AlGaYN3 in P3m1 was studied in mBJ, where its theoretical band gap equals 2.0 eV.

An isolated sheet of hafnium(IV) selenide (on the lattice of TiSe2) was studied in HSEsol, where its theoretical band gap equals 0.4 eV.

Measurements on unstrained AgCl (Fm-3m) find a band gap of 3.2 eV (298 K). Within GW (G0W0@PBE), rock-salt silver(I) chloride (-1% biaxial strain in the (111) plane) is found to have a theoretical band gap of 2.4 eV.

In5BN3P3 in Cm was studied in PBEsol, where its theoretical band gap equals 0.0 eV.

In the lab, unstrained SiC (3C, F-43m) shows a band gap of 2.2 eV (298 K). Within GW (G0W0@PBE), 3C-carborundum in F-43m (+2% uniaxial strain along [110]) is found to have a theoretical band gap of 2.0 eV.

α-KHF2 in I4/mcm (+0.75% uniaxial strain along [100]) was studied in HSE06@PBE, where its theoretical band gap equals 9.1 eV.

Within HSE06, an isolated sheet of SbGaSe2Te is found to have a theoretical band gap of 0.0 eV.

AlB3N4 in Imm2 was studied in HSE06@PBE, where its theoretical band gap equals 4.2 eV.

PbAu2PSb in Amm2 (+4.5% biaxial strain in the (001) plane, other dimensions held) was studied in WC, where its theoretical band gap equals 0.0 eV.

In experiments on HfSi2 (Cmcm), the band gap is 0 eV (metallic, no gap). hafnium disilicide in P6/mmm was studied in rev-vdW-DF2, where its theoretical band gap equals 0.0 eV.

Hg2PBr in R3m was studied in PBE, where its theoretical band gap equals 0.0 eV.

HfMoCSi in R3m was studied in LDA, where its theoretical band gap equals 0.0 eV.

Pb2Mn2Te5 in P-3m1 was studied in LDA, where its theoretical band gap equals 0.0 eV.

InTl2Cl3 in Cmmm was studied in WC, where its theoretical band gap equals 1.4 eV.

MgAg2SnSe4 in C2/m was studied in MS2, where its theoretical band gap equals 0.0 eV.

CuNiCo in Imm2 (+3% biaxial strain in the (100) plane) was studied in PBE, where its theoretical band gap equals 0.0 eV.

Within HSE06, CsKTeCl6 in F-43m (+1.5% biaxial strain in the (111) plane) is found to have a theoretical band gap of 3.5 eV.

Within r2SCAN, Sn2InCu3Ag2 in Pm (+1.5% shear strain between [001] and [010]) is found to have a theoretical band gap of 0.0 eV.

Within PBE, Ru2NbTi in Pmma (+1% biaxial strain in the (001) plane) is found to have a theoretical band gap of 0.0 eV.

Within PBE+D3(BJ), GaAlNP in Pm (+1.5% shear strain between [001] and [100]) is found to have a theoretical band gap of 0.0 eV.

InCuAg in I4mm was studied in r2SCAN, where its theoretical band gap equals 0.0 eV.

Within LDA, ReV2NbS8 in P3m1 is found to have a theoretical band gap of 0.0 eV.

Within HSE06, nitrate of soda in R32 (+4.5% shear strain between [1-100] and [0001]) is found to have a theoretical band gap of 4.9 eV.

Experimentally, Cd0.2Hg0.8Te (alloy, F-43m) has a band gap of 0.15 eV (295 K, standard empirical value). Within PW91, ordered Cd0.2Hg0.8Te in I-4m2 is found to have a theoretical band gap of 0.0 eV.